How well do first-principles methods describe Tl2Zr3OF12 (R-3m)?

### Volume
| source | value | notes |
|---|---|---|
| r2SCAN | 14.35 Å³/atom | calculated |
| expt. | 14.28 Å³/atom | 293 K, diffraction |